1. RhCuBe2 (Fm-3m): r2SCAN magnetic moment 0.00 μB/atom
2. Ba2MgCd2As4 (C2/m): r2SCAN+rVV10 volume per atom 26.8 A^3/atom
3. Tl4BaV2O8 (Cmc21): r2SCAN ρ 6.63 g/cm^3, signed distance to the hull of all other phases (positive above) 23 meV per atom, E_coh 4.91 eV atom⁻¹
4. K2AuAs (Cmme): r2SCAN+rVV10 formation energy from the elements -0.50 eV atom⁻¹
5. W2CrB4 (Immm): r2SCAN transport spin polarisation P_t (negative for minority spin) 0.0 %, lowest plasma frequency ω_p along any direction 2.81 eV, maximum directional plasma frequency ω_p,max 4.31 eV, average ρλ product 14.9 10⁻¹⁶ Ω m², minimum ρλ over the transport axes 10.5 10⁻¹⁶ Ω m², highest ρλ among the transport axes 21.2 10⁻¹⁶ Ω m²
6. AuTl (Fm-3m): r2SCAN+rVV10 volume per atom 24.3 A^3/atom
7. SrPd2P2 (P4/mmm): r2SCAN volume per atom 17.9 A^3/atom; vs measured: SrPd2P2 (I4/mmm): volume = 17.48 Å³/atom (diffraction)
8. Ag2NiO2 (C2/m): r2SCAN (remark: the magnetic order is undecided) largest atomic magnetic moment 0.89 μB, spontaneous magnetization 0.00 T, Fermi-level spin polarization magnitude 0.0 %, ferromagnetic stabilization energy relative to the lowest competing magnetic order -1 meV per magnetic atom